Crystal; Space group; Case; Functional; Remark; Theoretical minimum direct energy gap [eV]; lab value
NaBiS₂; I4₁/amd; +2.4% uniaxial strain along [100]; HSE06@PBE; -; 1.159; NaBiS2 (alloy, Fm-3m): band gap = 1.4 eV (nanostructure, optical absorption)
HfSiC₂; P6₃mc; -0.8% biaxial strain in the (0001) plane; DFT (PBEsol); -; 0.857; -
MgZnO₂; R3̄m; -2% uniaxial strain along [0001]; HSEsol; -; 4.124; MgZnO2 (alloy, P63mc): band gap = 4.5 eV (film)
Ge₄S₂SeTe; Cm; +3% uniaxial strain along [001], other dimensions held; rSCAN; -; 0.488; -
AlNbO₄; P1̄; -; HSE06@PBE; -; 4.862; -
Bi₂TeSe; P3m1; -; revTPSS; doubtful: the gap is so narrow that the bands may be crossed or inverted; 0.068; -
Na2Cd3Te4; P-43m; at 1.5 GPa; DFT (PBEsol); -; 1.015; -
2H-MoTe2; P63/mmc; -; HSE06@PBE; -; 1.407; smallest direct gap = 1.03 eV (room-temperature photoluminescence)
SrPbZrTiO₆; Pmm2; on the lattice of BaSrZrTiO6; DFT (PBEsol); -; 2.749; -
Al3PAs2; I-4m2; -; DFT (PBEsol); -; 1.711; -
CdMg4O5; I-4m2; -2.4% biaxial strain in the (001) plane; SCAN; -; 2.275; -
FeSi-type RuGe; -; -; GW (G0W0@PBE); doubtful: the step to a band edge, which was taken from another method's bands, may not hold here; 0.340; band gap = 0.15 eV (B20 cubic, ceramic, electrical resistivity)